- WFe (space group Cmmm): LDA density of states within about 0.4 eV of the Fermi level 0.898 states/eV per atom, largest spin moment on one atom 1.831 μB
- SnGeO2 (space group P4/nmm): vdW-DF-cx volume 16.1 Å³ per atom
- Zr4AgCu (space group C2/m), under uniaxial strain of +2.25% in the [010] direction, other dimensions fixed: r²SCAN mean distance to the nearest neighbour 2.934 Å, shortest distance from Zr to its first shell of neighbours 2.913 Å, longest distance from Zr to its first shell of neighbours 3.641 Å
- Cd5SeTe4 (space group R3m), under biaxial strain of +1.6% in the (0001) plane: MACE-MPA-0 (machine-learned potential) volume 36.2 Å³ per atom
- GeSc4Te7 (space group P-3m1), under biaxial strain of +0.8% in the (0001) plane: rev-vdW-DF2 hole mass (harmonic mean over directions) 0.439 m_e, energy relative to the unstrained cell 0.821 meV/atom, mean in-plane stress, positive in tension 0.607 GPa
- Pd4GeTi (space group P-6m2): PBE (remark: doubtful: it includes the strain energy of another functional's geometry) energy of formation -0.41 eV per atom
- In3AlSbAs3 (space group P3m1): CHGNet 0.3.0 (machine-learned potential) volume 29.2 Å³ per atom
- SnSeTe, sheet: HSEsol (remark: doubtful: this k-mesh is coarse for a metal) work function 5.44 eV
- Mg2Ni3P (space group R-3m), +1.5% [0001] uniaxial strain: PBE mean transverse strain -0.378 %
- sulvanite Cu3NbS4 (space group P-43m): PET-MAD-S 1.6 (machine-learned potential) volume 20.8 Å³ per atom [lab value: volume = 20.80 Å³/atom (294 K, diffraction)]
- Al3B2As3Sb2 (space group R3m), at 4 GPa: r²SCAN density of states within about 0.2 eV of the Fermi level 0.056 states/eV per atom
- STO (SrTiO3) (space group Amm2): WC (remark: doubtful: it includes the strain energy of another functional's geometry) energy relative to the P4mm structure -0.02 meV/atom
- SbGa4As5 (space group Cm): GFN1-xTB (tight binding) shear modulus (Hill average) 26.58 GPa, Young's modulus (Hill average) 69.86 GPa, Poisson's ratio (Hill average) 0.314, longitudinal speed of sound in a polycrystal 4.250 km/s, transverse speed of sound in a polycrystal 2.212 km/s, elastic Debye temperature 256.6 K
- Cu2InGaSe4 (space group I-4): PBEsol lattice constant a 5.674 Å, lattice constant c 11.38 Å, density 5.689 g/cm³, mean distance to the nearest neighbour 2.426 Å
- MgHg3S4 (space group Pm): r²SCAN mean electron mass 0.07 electron masses
- HfGe2SiO8 (space group Pmmm): SevenNet-l3i5 (machine-learned potential) energy of formation -2.24 eV per atom
- Ba2PbHfO6 (space group Fm-3m), on the lattice of Ba2PbTiO6: PBEsol mean distance to the nearest neighbour 2.203 Å, mean distance from the Hf site to its 6 nearest neighbours 2.015 Å
- Se5S (space group P1), -1% [001] uniaxial strain: r2SCAN+D3(BJ) mean transverse strain 0.363 %
- Hf3Si3N8 (space group P31c), constrained to the Ge3Si3N8 lattice: MS2 mean electron mass 1.12 electron masses
- Cd2HgZnS4 (space group P3m1): PBE hole mass (harmonic mean over directions) 0.263 m_e, shear modulus (Hill average) 18.50 GPa, Young's modulus (Hill average) 49.92 GPa, elastic constant C11 77.72 GPa, elastic constant C12 43.40 GPa
- Pd3NiGe4 (space group Pm), under an applied pressure of 2.5 GPa: PET-OMat-S (machine-learned potential) volume 15.6 Å³ per atom
- Ga6P3As2Sb (space group Cm): PBE0@PBE calculated smallest direct gap 1.692 eV
- hcp elemental silver, hexagonal close-packed starting structure: AM05 volume 16.7 Å³ per atom [lab value: volume = 17.81 Å³/atom (diffraction)]
- niobium mononitride (NbN) (space group Fm-3m): r2SCAN+rVV10 density of states within about 0.2 eV of the Fermi level 0.459 states/eV per atom
- B1 barium selenide: PBE (remark: without LO-TO splitting) top optical phonon 100 cm⁻¹ [lab value: highest zone-centre phonon = 100 cm⁻¹ (infrared reflection TO mode)]
- LiNbO3-type lithium tantalate: PBEsol density 7.442 g/cm³, mean distance to the nearest neighbour 1.945 Å, lattice constant a 5.144 Å, lattice constant c 13.78 Å, shortest distance from Ta to another atom 1.922 Å [lab value: density = 7.458 g/cm³ (single crystal, near-stoichiometric composition), a = 5.153, c = 13.78 Å (rhombohedral perovskite)]
- ε-cobalt monosilicide, under an applied pressure of 4 GPa: r²SCAN volume 10.4 Å³ per atom
- Ge3Si7 (space group Cm), under biaxial strain of -1% in the (100) plane: PBE longest distance from Ge to its first shell of neighbours 2.448 Å, strain normal to the (100) plane 0.508 %
- Sr2TiMnS6 (space group Fm-3m): PBE net moment 0.30 μB per atom
- ZrRuCo5Ge6 (space group Cmm2): PBEsol volume 13.2 Å³ per atom
- wurtzite gallium(III) nitride (space group P63mc): r2SCAN+D3(BJ) volume 11.6 Å³ per atom [lab value: volume = 11.52 Å³/atom (diffraction)]
- VF2 (space group P42/mnm), +0.5% biaxial strain in the (001) plane: WC+U largest spin moment on one atom 2.475 μB